Within DFT (PBEsol), Al2Se3 (Cm) (remark: doubtful: it relaxed to a cell whose proportions differ from the given one's by over 8%) is found to have a theoretical bandgap energy of 1.39 eV. Experimentally, Al2Se3 (defect wurtzite, P63mc) has a band gap of 3.1 eV (300 K).

A sheet of ScSbSe2Te (Cm) (2 layers) was studied in rVV10, where its theoretical bandgap energy equals 0.25 eV.

Hf₂GaN (#194) was studied in hybrid DFT (HSE06), where its theoretical bandgap energy equals 0.00 eV.

The (110) surface of Ti3MoN2 (C2/m) (11.3 Å film) was studied in hybrid DFT (HSE06), where its theoretical bandgap energy equals 0.00 eV.

Within hybrid DFT (HSE06), the (010) surface of CaBiS2Br (C2/m) (4.0 Å film) is found to have a theoretical bandgap energy of 3.46 eV.

Within hybrid DFT (HSE06), a slab model of the (110) surface of Hf₂RhZn (thickness ~9 Å, Cu replacing the outermost Rh atoms) is found to have a theoretical bandgap energy of 0.00 eV.

Within hybrid DFT (HSE06), ZrIrP (#62) is found to have a theoretical bandgap energy of 0.00 eV.

Within hybrid DFT (HSE06), Co₂Ni₅Pt₃Cu₆ (#1) is found to have a theoretical bandgap energy of 0.00 eV.

Within DFT (PBEsol), Pd₃Cu₃Au₂ (#65) is found to have a theoretical bandgap energy of 0.00 eV.

AgGaS₂O₈ (#12) was studied in hybrid DFT (HSE06), where its theoretical bandgap energy equals 5.01 eV.

BaCaPb (P4/nmm) was studied in GW (G0W0 from r²SCAN), where its theoretical bandgap energy equals 0.67 eV.

BaSrLa2CoTe2O12 (R3) was studied in PBEsol+SOC, where its theoretical bandgap energy equals 0.30 eV.

Within optB88-vdW, Ca3ScNSb2 (Immm) is found to have a theoretical bandgap energy of 0.00 eV.

Sn₂PtS₆ (#12) was studied in HSE06@PBE, where its theoretical bandgap energy equals 1.97 eV.

Within HISS, a freestanding sheet of ordered Mg₀.₅Zn₀.₅Sn₂O₃ (#8) (2-layer slab) is found to have a theoretical bandgap energy of 2.26 eV.

Within DFT (PBEsol), a slab model of the (100) surface of NiSiSe (thickness ~8 Å, Te replacing the outermost Se atoms) is found to have a theoretical bandgap energy of 0.00 eV.

Within DFT-LDA, the Sc₂HfCu(110) surface (#123) (slab thickness = 8.9 Å) is found to have a theoretical bandgap energy of 0.00 eV.

ilmenite-type ZnTiO3 (R-3) was studied in hybrid DFT (HSE06), where its theoretical bandgap energy equals 4.83 eV. Experimentally, it has a band gap of 3.1 eV.

AuAsTe (Pca21) was studied in HSE06+D3, where its theoretical bandgap energy equals 0.67 eV.

A (010) film of CuInS2 (about 8 Å thick (on the ordered crystal's own axes)) was studied in DFT (r2SCAN), where its theoretical bandgap energy equals 1.01 eV.

Within rVV10, Ca₆Zn₅Sn (#71) is found to have a theoretical bandgap energy of 0.00 eV.

Within hybrid DFT (HSE06), the MgLa₂(100) surface (#63) (slab thickness = 5.7 Å) is found to have a theoretical bandgap energy of 0.00 eV.

the BaCdOS(112̄0) surface (#186) (slab thickness = 8.3 Å) was studied in r²SCAN+D3(BJ), where its theoretical bandgap energy equals 2.54 eV.

ordered Hf₀.₆Zr₀.₄S₁.₈Te₀.₂ (#8) was studied in HSE06+D3, where its theoretical bandgap energy equals 0.75 eV.

The (10-10) surface of BeZn2STe2 (P63mc) (10.4 Å film) was studied in HSE12+SOC, where its theoretical bandgap energy equals 2.48 eV.

Within hybrid DFT (HSE06), the ordered Ta₀.₈Nb₀.₂Ir(110) surface (#123) (slab thickness = 8.1 Å) is found to have a theoretical bandgap energy of 0.00 eV.

Within DFT (r2SCAN), the Ni₅Al(101̄0) surface (#189) (slab thickness = 14.9 Å) is found to have a theoretical bandgap energy of 0.00 eV.

the Hf₂GeN(112̄0) surface (#194) (slab thickness = 8.0 Å) was studied in hybrid DFT (HSE06), where its theoretical bandgap energy equals 0.00 eV.

the La₆GeTe₃S₂(010) surface (#12) (slab thickness = 6.4 Å) was studied in hybrid DFT (HSE06), where its theoretical bandgap energy equals 0.00 eV.

the TiTaZnC(112̄0) surface (#160) (slab thickness = 9.2 Å) was studied in HISS+SOC, where its theoretical bandgap energy equals 0.00 eV.

the BaBi₂O₆(010) surface (#70) (slab thickness = 6.1 Å) was studied in HSEsol, where its theoretical bandgap energy equals 2.78 eV. Experiment gives bulk BaBi2O6 (P-31m) a band gap of 2.6 eV (powder, 295 K, diffuse reflectance).

the BaPdZn₂(112̄0) surface (#160) (slab thickness = 4.4 Å) was studied in DFT (PBEsol), where its theoretical bandgap energy equals 0.00 eV.